Simulation summary

MACE-MPA-0 (machine-learned potential) predicts that a Zr-for-Al substitution in rhombohedral GaAlO3 (space group R32) (substituted fraction x = 1/8) has a substitution energy of 0.0 eV. DFT-HSE06 gives rhombohedral LiScS2(11-20) surface (space group R-3m) (film 7.4 angstroms in thickness) a calculated E_gap of 3.1 eV. PBE+D4 gives a Be-for-Al substitution (site 2 of 2) in tetragonal Al3BN4 (space group P-42m) (biaxial ε∥ = +2.4% on (001), doping level 1/12) a calculated largest gap near EF of 2.931 eV and a calculated energy gap between occupied and unoccupied states of 0.000 eV. PET-OMAD-S (machine-learned potential) gives hexagonal tantalum phosphide (space group P-6m2) a mean atomic volume of 15 Å3/atom. DFT-r2SCAN predicts that rhombohedral AlInGa2O6 (space group R3) has a modulus of rigidity (Hill average) of 96.58 GPa, a VRH-averaged elastic modulus E of 252.4 GPa, a highest phonon frequency at q = 0 for the cell used in the calculation of 689.7 cm⁻¹, an E_mix (ref. InGaO3 and AlGaO3, both R3c) of 22.42 meV/atom, an isotropic Poisson ratio (VRH) of 0.307 and a longitudinal wave velocity of the polycrystalline aggregate of 7.465 km s⁻¹. DFT-PBEsol gives zinc-blende gallium(III) phosphide(110) surface (film 5.8 angstroms in thickness) an ionization potential of 5.4 eV. Experimentally, it has an ionisation energy of 6.01 eV ((110) face). DFT-PBE gives cubic manganese(II) sulfide(110) surface (space group Fm-3m) (film 10.1 angstroms in thickness) a density of states within about 0.2 eV of the Fermi energy of 0.802 states/eV per atom, a spin polarization near the Fermi level of -21.27 % and a largest single-site spin moment (m_max) of 3.431 Bohr magnetons. DFT-PBEsol gives tetragonal CaMn2Ge2(100) surface (space group I4/mmm) (film 3.9 angstroms in thickness) a work function Φ of 4.0 eV. DFT-PBEsol gives the (010) surface of SnSiO4 (space group Cmmm) (6.4 Å film) an average nearest-neighbor distance ⟨dNN⟩ of 1.848 Å, an extent of the slab's atomic coordinates along the surface normal of 5.800 Å and a shortest interatomic distance of 1.733 Å. DFT-r2SCAN predicts that a neutral O vacancy (site 2 of 6) in monoclinic SiCO4 (space group P2) (36 atoms per supercell, pure elements as reference) (remark: doubtful: it includes the strain energy of another functional's geometry) has a defect formation energy of 4.7 eV. mBJ gives a C-for-N substitution (next to 3 Al and 3 Sc) in trigonal ScInAlN3 (space group P3m1) (substituted fraction x = 1/12) a calculated largest gap near EF of 2.205 eV and a calculated energy gap between occupied and unoccupied states of 0.000 eV. DFT (LDA) gives cesium silver indium chloride double perovskite a modulus of rigidity (Hill average) of 15.66 GPa, a VRH-averaged elastic modulus E of 41.58 GPa, a second-order elastic constant C11 of 70.43 GPa, a second-order elastic constant C12 of 25.16 GPa, a second-order elastic constant C44 of 12.19 GPa and an isotropic Poisson ratio (VRH) of 0.328.